DFT results

According to PET-OMAD-S (machine-learned potential), B1 InSb has a volume per atom of 27.4 Å^3/atom. Experimentally, InSb (F-43m) has a volume of 34.12 Å³/atom (diffraction).
According to r²SCAN, Ti3AlC in Pm-3m (-2.25% biaxial strain in the (001) plane) has a volume per atom of 14.0 Å^3/atom.
At the PBEsol+SOC level, cubic Laves phase Al<sub>2</sub>La in Fd-3m shows a volume per atom of 21.8 Å^3/atom.
According to rev-vdW-DF2, graphite (C) in P6<sub>3</sub>/mmc (+0.5% (0001) biaxial strain) has a volume per atom of 8.8 Å^3/atom. As measured, unstrained C (P63/mmc) has a volume of 8.82 Å³/atom (diffraction).